First-principles data

As measured, unstrained Mn2AlB2 (Cmmm) has an ordered moment of 0.71 μB (for Mn, at 1.6 K, by neutron diffraction). Mn2AlB2 MAB phase (Cmmm) (+3% biaxial strain in the (001) plane, other dimensions held) was studied in HSEsol (remark: doubtful: the cell isn't fully relaxed), where its D(E) averaged from about 0.2 eV below to about 0.2 eV above E_F equals 0.196 states/eV per atom, its spin polarization near E_F equals -28.92 %, its max. atomic spin moment m_s equals 2.758 Bohr magnetons, its strain energy equals -99.43 meV per atom and its mean in-plane normal stress in the tension-positive convention equals -10.13 GPa.